Simulation summary

Ge₄TeSeS₄ (P1) by PET-MAD-S 1.6 (machine-learned potential) (remark: doubtful: it relaxed to a cell whose proportions differ from the given one's by over 8%) -> Hill-averaged shear modulus G_H 5.86 GPa, VRH Young's modulus 14.53 GPa, max. Γ phonon freq. (computed cell) 416.1 cm-1, VRH Poisson's ratio 0.241, aggregate compressional wave velocity V_P 2.378 km/s, polycrystalline shear wave velocity 1.390 km/s
hexagonal lanthanum(III) oxide (P3̄m1) by mTASK -> computed band gap E_g 5.56 eV; vs observed: band gap = 5.5 eV (optical edge)
Ba₃NP (P6₃/mmc) by PBEsol -> computed min. direct gap 0.706 eV
β-trisilicon tetranitride, uniaxial strain ε = -1% along [0001] by LDA -> computed band gap E_g 4.37 eV; vs observed: unstrained Si3N4 (amorphous): band gap = 5.0 eV (approximate value)
Al₂Si₂O₇ (C2/m) by SevenNet-0 (machine-learned potential) -> volume per atom 10.1 Å3/atom
Cs₂SeI₄ (I4/mmm) by r2SCAN+D3(BJ) -> frequency of the lowest Γ-point optical mode (negative values denote imaginary frequencies) 11.82 cm-1, direction-averaged optical dielectric constant 3.753, isotropically averaged refractive index n(λ → ∞) 1.937
Al₂WMoV₈ (I4/mmm) by HSE06 -> density of states within about 0.4 eV of the Fermi energy 0.613 states/eV per atom, max. Γ phonon freq. (computed cell) 375.3 cm-1, mixing energy relative to V₄MoAl and V₄WAl in the P4/mmm structure 1.366 meV atom⁻¹
Ga₂CaSe₂Te₂ (C2) by PET-OMAD-S (machine-learned potential) (remark: without LO-TO splitting) -> highest phonon wavenumber at q = 0 (without LO–TO splitting) 247 cm-1
L12 AlPt₃, uniaxial strain ε = -0.75% along [111] by HSE06 (remark: without LO-TO splitting) -> highest phonon wavenumber at q = 0 (without LO–TO splitting) 221 cm-1
LiNa₂SbSe₄ (I4̄) by r2SCAN -> m_e* 0.81 m₀
CdPb₂Se₃ (P3̄m1) by PBEsol -> hole effective mass m_h* harmonically averaged over directions 0.313 m₀, Hill-averaged shear modulus G_H 23.86 GPa, VRH Young's modulus 63.14 GPa, elastic stiffness c11 88.67 GPa, elastic stiffness c12 43.70 GPa
TiNa₂O₃ (Imm2) by PBEsol+DMFT -> maximum dynamically screened moment of a d shell in the paramagnetic state 0.022 μ_B, largest instantaneous d-shell moment m_inst 1.200 μ_B
W₃Nb₂C₂N₃ (P3m1) by vdW-DF3-opt2 -> density of states within about 0.2 eV of the Fermi energy 0.210 states/eV per atom
W₄Ta (R3̄m) by HSE06 -> density of states within about 0.2 eV of the Fermi energy 0.311 states/eV per atom
Al₃GaAsSb₃ (P3m1), uniaxial strain ε = +2.4% along [0001] by HSE06 -> computed band gap E_g 0.26 eV
TiAgZnGa (P4mm) by LAK -> volume per atom 16.7 Å3/atom
In₇PSb₆ (I4̄m2) by PET-OMAD-S (machine-learned potential) -> frequency of the lowest Γ-point optical mode (negative values denote imaginary frequencies) 28.51 cm-1, average lattice thermal conductivity at room temperature 7.328 W/(m K), in-plane (⊥ c) lattice thermal conductivity at room temperature 8.350 W/(m K), mean phonon thermal conductivity κ_ph at room temperature, excluding phonon-isotope scattering 7.355 W/(m K)
Zr₂LuN₃ (P3̄m1) by PBEsol -> bulk modulus B_0 241 GPa
iridium (I4/mmm) by LDA -> volume per atom 14.2 Å3/atom; vs observed: Ir (Fm-3m): volume = 14.15 Å³/atom (diffraction)
zinc(II) oxide (I4cm), -4.5% biaxial strain parallel to (110) by CHGNet 0.3.0 (machine-learned potential) -> volume per atom 13.2 Å3/atom; vs observed: unstrained ZnO (P63mc): volume = 11.80 Å³/atom (diffraction)
Ba2YZrO6 (C2/m), +1.2% biaxial strain in the (001) plane by r2SCAN (remark: without LO-TO splitting) -> highest phonon wavenumber at q = 0 (without LO–TO splitting) 714 cm-1
CB4Cl6O (R3m) by LDA (remark: doubtful: it includes the strain energy of another functional's geometry) -> ΔE_f -0.76 eV per atom
Cd₄SSe₂Te (P4̄m2), at 6 GPa by B1WC -> computed band gap E_g 1.49 eV
AgZn₃Ca₈ (P422) by AM05 -> density of states within about 0.4 eV of the Fermi energy 0.882 states/eV per atom